{"compound": "In3GaAlP5", "space_group": "R3m", "system": "(11-20)-oriented surface, 4.0 Å film", "method": "r2SCAN meta-GGA", "E_vac − E_CBM [eV]": 3.57}
{"compound": "γ-InSe", "space_group": "R3m", "system": "ultrathin sheet, 2 layers", "method": "PBE+D3(BJ)", "calculated Eg [eV]": 1.03, "measured": "InSe (rhombohedral gamma, R3m): band gap 1.34 eV (few layers, 12 nm, photoluminescence)"}
{"compound": "Sb2Se2Te", "space_group": "R3m", "system": "ultrathin sheet, 3 layers", "method": "r2SCAN+D3(BJ)", "remark": "doubtful: it includes the strain energy of another functional's geometry", "cleavage energy Ecl [J m-2]": 0.35}
{"compound": "ordered GaTe0.5Se0.5", "space_group": "P3m1", "system": "ultrathin sheet, 1 layer", "method": "PBE+D3", "remark": "doubtful", "E_vac − E_CBM [eV]": 4.17}
{"compound": "W3MoSi8", "space_group": "Cmmm", "system": "neutral Mo-on-W antisite (site 1 of 2), 36-atom cell, from the pure elements", "method": "PET-OMAD-S (machine-learned potential)", "defect formation energy [eV]": -0.46}
{"compound": "TiTa2NbAl12", "space_group": "Pmmm", "system": "neutral aluminum monovacancy (site 5 of 6), 32-atom cell, from the pure elements", "method": "r2SCAN meta-GGA", "defect formation energy [eV]": 2.43}
{"compound": "β-Si3N4", "space_group": "P63/m", "system": "(0001) surface, 7.3 Å film", "method": "PW91", "ionization energy [eV]": 5.85}
{"compound": "Sn3ZnO4", "space_group": "Pmm2", "system": "ultrathin sheet, 1 layer", "method": "r2SCAN+D3(BJ)", "mh* (harmonic average over directions) [m0]": 4.986}
{"compound": "Zn4S2SeTe", "space_group": "Pm", "system": "neutral Zn vacancy (site 2 of 4), 32-atom cell, from the pure elements", "method": "DFT (PBE)", "defect formation energy [eV]": 2.76}
{"compound": "Ga2NAs", "space_group": "P3m1", "system": "(11-20)-oriented surface, 7.1 Å film", "method": "optB86b-vdW", "calculated Eg [eV]": 0.59}
{"compound": "MoRu2Ir2Al4", "space_group": "P3m1", "system": "neutral ruthenium antisite on the iridium site (next to 7 Al and 1 Ru), 36-atom cell, from the pure elements", "method": "r2SCAN meta-GGA", "defect formation energy [eV]": 1.34}
{"compound": "In5AlAs2P4", "space_group": "Pmm2", "method": "DFT (PBEsol)", "volume [Å^3/atom]": 25.4}
{"compound": "LuOs2Si2", "space_group": "I4/mmm", "method": "DFT (PBEsol)", "a-axis length [angstrom]": 4.101, "length of lattice vector c [angstrom]": 9.561, "calculated density [g/cm^3]": 12.63, "⟨dNN⟩ [angstrom]": 2.526, "shortest nearest-neighbor distance [angstrom]": 2.374, "measured": "a = 4.12, c = 9.573 Å"}
{"compound": "Ca2Mg4As3N", "space_group": "Cm", "method": "DFT (PBE)", "calculated density [g/cm^3]": 3.221, "⟨dNN⟩ [angstrom]": 2.483, "a-axis length [angstrom]": 15.60, "cell parameter along the b axis [angstrom]": 4.235, "length of lattice vector c [angstrom]": 7.167, "β (conventional cell) [°]": 115.0}
{"compound": "MoSeTe", "space_group": "P-3m1", "system": "ultrathin sheet, 1 layer", "method": "PET-OMat-S+D3(BJ) (machine-learned potential)", "formation energy [eV per atom]": -0.34}
{"compound": "B3As2Sb", "space_group": "P3m1", "method": "HSE06 hybrid DFT", "calculated width of the largest electronic gap close to EF [eV]": 1.324, "calculated occupied-unoccupied gap [eV]": 1.324}
{"compound": "L21 CrCo2Si", "system": "substitutional iron on the chromium site, 1 in 8", "method": "r2SCAN meta-GGA", "density of electronic states g(E) within roughly 0.4 eV on either side of the Fermi level [states/eV per atom]": 0.396, "spin polarization near EF [%]": 97.63, "total magnetic moment per cell [Bohr magnetons]": 34, "largest single-site spin moment (m_max) [Bohr magnetons]": 2.925}
{"compound": "Zn2InAl3O8", "space_group": "P1", "method": "DFT (PBE)", "a-axis length [angstrom]": 3.180, "cell parameter along the b axis [angstrom]": 5.546, "length of lattice vector c [angstrom]": 8.778}
{"compound": "HfSi2N4", "space_group": "Pm", "method": "DFT (PBEsol)", "calculated density [g/cm^3]": 5.721, "⟨dNN⟩ [angstrom]": 1.788, "a-axis length [angstrom]": 7.748, "cell parameter along the b axis [angstrom]": 3.060, "length of lattice vector c [angstrom]": 7.807, "β (conventional cell) [°]": 114.3}
{"compound": "In2Ga2AlAs5", "space_group": "Cm", "method": "SevenNet-l3i5 (machine-learned potential)", "formation energy [eV per atom]": -0.33}
{"compound": "SnSe2", "space_group": "Fd-3m", "method": "PBE+D3(BJ)", "GH [GPa]": 22.10, "modulus of elasticity (Hill average) [GPa]": 54.91, "C11 [GPa]": 55.77, "C12 [GPa]": 25.37, "C44 [GPa]": 28.41, "Poisson's ratio (Voigt–Reuss–Hill average)": 0.242}
{"compound": "ScVSi2S2", "space_group": "P4mm", "system": "substitutional aluminum on the silicon site, 1 in 8", "method": "DFT (PBEsol)", "a-axis length [angstrom]": 3.433, "length of lattice vector c [angstrom]": 7.668, "mean distance between the dopant and its 8 nearest neighbours [angstrom]": 2.630, "relative change in mean atomic volume [%]": 1.096}
{"compound": "MoGeSi", "space_group": "Cmmm", "system": "(100)-oriented surface, 9.3 Å film", "method": "optB88-vdW", "density of electronic states g(E) within roughly 0.2 eV on either side of the Fermi level [states/eV per atom]": 0.562}
{"compound": "ordered Hf0.5Zr0.5S2", "space_group": "P2/m", "method": "LDA (VWN)", "calculated lowest direct band-gap energy E_dir [eV]": 0.768}